Simulation summary

diindium pentatelluride(I) (No. 9) / r2SCAN+rVV10 / V/N: 35.1 Å^3/atom [observed: In2Te5 (C2/c): volume = 35.19 Å³/atom (diffraction)]